Crystal	Symmetry	Case	Functional	Remark	Result	measured
SrMg2P2	I4/mmm	-	r2SCAN	-	volume 23 Å³ per atom	-
C₆H₅N₃OS	P2₁	at 4 GPa	HSE06+BSE	-	binding energy of the lowest direct exciton 1.929 eV; energy of the lowest bright exciton 2.598 eV	-
Al₂SbAs	R3̄m	-	SOGGA	-	volume 27 Å³ per atom	-
C₇H₇ClO₄	P1̄	-	HSE06+D3	-	calculated smallest direct gap 3.930 eV	-
Sc₆Zn₆SnPb₂	C2/m	-	r2SCAN	-	mean distance from the Pb site to its 2 nearest neighbours 2.814 Å	-
KBaTa₂O₆	Fm3̄m	-	r2SCAN	-	volume 13 Å³ per atom	-
TiNb₁₅	Pm3̄m	ε_biax = +0.8% in the (110) plane	HISS	-	volume 18 Å³ per atom	-
Mg₆FeCoC₈	P1̄	-	HSE06	doubtful	volume 12 Å³ per atom	-
BaTlO3	Pm-3m	-	PBEsol	-	bulk modulus 106 GPa	-
Zr₅Rh₄Co	P4/mmm	-	PET-OMat-S (machine-learned potential)	-	elastic constant C44 36.22 GPa; Poisson's ratio (Hill average) 0.429	-
Y₂Mo₂O₇	Fd3̄m	[001] axis strained uniaxially by +0.8%	r2SCAN	-	calculated band gap 0.0 eV	-
C₁₄H₁₀N₂	P2₁/c	at 1 GPa	r²SCAN+D4	-	volume 8 Å³ per atom	C14H10N2 (P21/c) at ambient pressure: volume 9.51 Å³/atom (296 K, diffraction)